Simulation summary

We ran HSE on the (100) orthorhombic Mn3B4 surface [Immm] (5.8 Å thick) and found that its computed band gap is 0.00 eV. As measured, bulk Mn3B4 (Immm) has a band gap of 0 eV (metallic, no gap).
When tetragonal CsMgBi [P4/nmm] is calculated with HSE, the computed band gap is 1.14 eV.
We ran HSE12s on orthorhombic CsK2Au2 [Cmc21] and found that its computed band gap is 0.00 eV.
We ran GGA-PBEsol on monoclinic LuAg5 [C2/m] and found that its computed band gap is 0.00 eV.
We ran GW (G0W0 from PBE) on In3Ga2P5 [I-4m2] and found that its computed band gap is 1.53 eV.
When the (100) orthorhombic Mg2Zn3SSe4 surface [Imm2] (8.0 Å thick) is calculated with HISS, the computed band gap is 3.64 eV.
When the (001) triclinic KGeTe3 surface [P-1] (19.6 Å thick) is calculated with HSE, the computed band gap is 0.31 eV.
We ran HSE on the (110) surface of Ge3Se4 [C2/m] (3.6 Å film) and found that its computed band gap is 0.00 eV.
We ran DFT-LDA on hexagonal Au2Ga2Sb [P63/mmc] and found that its computed band gap is 0.00 eV.
When a (110) film of TiTe4 (~14 Å thick) is calculated with HSE, the computed band gap is 0.00 eV.
We ran HSE on cubic CaAuBi and found that its computed band gap is 0.00 eV.
When the (100) tetragonal Hf3NbCN2 surface [I4mm] (6.7 Å thick) is calculated with HSE, the computed band gap is 0.00 eV.
When Sc5PtIn4 [P4/mmm] is calculated with HSE, the computed band gap is 0.00 eV.
When tetragonal Zr2TiSi2 [P4/mbm] is calculated with HSE, the computed band gap is 0.00 eV.
We ran HISS on the (110) tetragonal Rb4KF5 surface [I4/m] (12.4 Å thick) and found that its computed band gap is 7.20 eV.
When the (110) tetragonal Hf5CoZn4 surface [P4/mmm] (9.1 Å thick) is calculated with r2SCAN+rVV10, the computed band gap is 0.00 eV.
We ran GGA-PBEsol on orthorhombic Mg5PrY2 [Fmmm] and found that its computed band gap is 0.00 eV.
When the (10-10) trigonal CsKNa2Te2 surface [P-3m1] (18.5 Å thick) is calculated with r²SCAN, the computed band gap is 1.69 eV.
When the (010) surface of W4Mo4Cr [Fmmm] (14.0 Å film) is calculated with HSE, the computed band gap is 0.00 eV.
We ran HSE on Ag6Cu [R-3m] and found that its computed band gap is 0.00 eV.
When the (10-10) trigonal Zr2CuZn6 surface [P-3m1] (9.3 Å thick) is calculated with HSEsol+SOC, the computed band gap is 0.00 eV.
When the (100) tetragonal ZrPd2Al5 surface [I4/mmm] (6.1 Å thick) is calculated with HSE, the computed band gap is 0.00 eV.
When a (11-20) film of SrNiSi2 (about 10 Å thick (on the ordered crystal's own axes), with Pd for the outermost Ni) is calculated with HSEsol, the computed band gap is 0.00 eV.
When tetragonal V2Co2Zn [P4/mbm] is calculated with BEEF-vdW, the computed band gap is 0.00 eV.
We ran r²SCAN on cubic TiRuRhIn [F-43m] and found that its computed band gap is 0.00 eV.
We ran HSE on the (010) orthorhombic Pb2SSe surface [Fmmm] (15.0 Å thick) and found that its computed band gap is 1.29 eV. As measured, bulk PbS0.5Se0.5 (alloy, Fm-3m) has a band gap of 0.33 eV (300 K).
We ran GGA-PBEsol on CaIrO4 [C2/c] and found that its computed band gap is 0.00 eV.
When the (100) surface of Ti2NiZn5 [I4/mmm] (5.7 Å film) is calculated with GGA-PBEsol, the computed band gap is 0.00 eV.
When orthorhombic Ca2LaAlN [Cmmm] is calculated with HSE, the computed band gap is 0.00 eV.
We ran DFT-LDA on the (11-20) rhombohedral Au2GeSb surface [R-3m] (7.9 Å thick) and found that its computed band gap is 0.00 eV.
When tetragonal Cs2ZnSnTe4 [I-42m] is calculated with HSE, the computed band gap is 1.70 eV.
We ran HSE on RbTmO2 [R-3m] (remark: doubtful: the run may have ended in a false, metastable or unconverged electronic or spin state) and found that its computed band gap is 0.00 eV.